We ran r²SCAN+D3(BJ) on monoclinic Ga3Au3SSe5 (Cm) and found that its energy of formation is -0.3 eV per atom. We ran r2SCAN meta-GGA on rhombohedral SnCdGe2O6 (R3) and found that its hole mass (harmonic mean over directions) is 1.175 m_e. We ran LAK on monoclinic Ag3ScAs2O8 (C2/m) and found that its mean electron mass is 0.40 electron masses. When Sc4PSe3 (Pm-3m) (-1% biaxial strain in the (111) plane) is calculated with HSE03, the lowest optical phonon at the zone centre (negative if imaginary) is 78.82 cm⁻¹. When trigonal Ga2In2PAs3 (P3m1) (at 4 GPa) is calculated with r²SCAN+D3(BJ)-ATM, the calculated band gap is 0.5 eV. We ran r2SCAN meta-GGA on LiNbO3-type magnesium metasilicate (remark: without LO-TO splitting) and found that its top optical phonon is 859 cm⁻¹. Measurements on MgSiO3 (R-3) find a highest zone-centre phonon of 802 cm⁻¹ (powder, 293 K, Raman spectroscopy). We ran MACE-MPA-0 (machine-learned potential) on rhombohedral Ti2NAs (R3m) and found that its shear modulus (Hill average) is 92.88 GPa, its Young's modulus (Hill average) is 241.5 GPa, its elastic constant C11 is 305.5 GPa, its elastic constant C12 is 147.3 GPa, its elastic constant C13 is 158.2 GPa and its elastic constant C33 is 276.0 GPa. When tetragonal Al2Co3Fe (P4/mmm) is calculated with HSE06 hybrid DFT, the density of states within about 0.4 eV of the Fermi level is 0.179 states/eV per atom, the spin polarisation near the Fermi level is 18.92 % and the largest spin moment on one atom is 3.290 μB. We ran r2SCAN meta-GGA on rhombohedral ZnCd2BeS4 (R3m) (-2.4% uniaxial strain along [11-20]) and found that its volume is 21 Å³ per atom. We ran DFT (PBEsol) on cubic SnGaAu (F-43m) and found that its density of states within about 0.2 eV of the Fermi level is 0.336 states/eV per atom, its mean Fermi velocity is 10.64 10⁵ m/s, its shear modulus (Hill average) is 12.86 GPa, its Young's modulus (Hill average) is 36.62 GPa, its elastic constant C11 is 98.20 GPa and its elastic constant C12 is 70.97 GPa. We ran r2SCAN meta-GGA on orthorhombic ordered Ti0.5Zr1.5Ga (Fmm2) and found that its calculated band gap is 0.0 eV. When Cd2Hg2ZnS5 (R3m) (+0.75% biaxial strain in the (0001) plane) is calculated with PET-OMAD-S (machine-learned potential), the lowest optical phonon at the zone centre (negative if imaginary) is 20.02 cm⁻¹.